Formula & Symmetry & Case & measured & Theory & V/N [Å³/atom] \\
\hline
monoclinic La2Pd2ZnSn & Pc & - & - & r²SCAN & 23.9 \\
Ni$_{2}$PtCoCu$_{4}$ & P4mm & - & - & PET-OMat-S (machine-learned potential) & 11.9 \\
anatase TiO$_{2}$ & I4$_{1}$/amd & +1.2% uniaxial strain along [001] & unstrained TiO2 (I41/amd): volume = 11.35 Å³/atom (298 K, diffraction) & rev-vdW-DF2 & 11.6 \\
Pd$_{5}$Pt$_{3}$ & Cmm2 & +1% biaxial strain in the (001) plane & - & EAM (force field) & 14.8 \\
ordered CdS$_{0.625}$Se$_{0.375}$ & Pm & -0.5% uniaxial strain along [001] & - & PET-MAD-S 1.6 (machine-learned potential) & 26.5 \\
PbPd$_{2}$Lu$_{2}$ & P4/mbm & - & volume = 21.07 Å³/atom (diffraction) & PET-OMat-S (machine-learned potential) & 21.7 \\
GeBi$_{2}$Te$_{4}$ & R$\bar{3}$m & - & volume = 29.61 Å³/atom (diffraction) & PBEsol & 31.0 \\
B1 BiLa & - & - & - & PBE & 36.8 \\